First-principles data

With r2SCANh, we obtain for Cu1 S2 Sc1 [P3m1] a calculated band gap E$_{g}$ of 1.8 eV. In experiments on it, the band gap is 1.8 eV (optical absorption).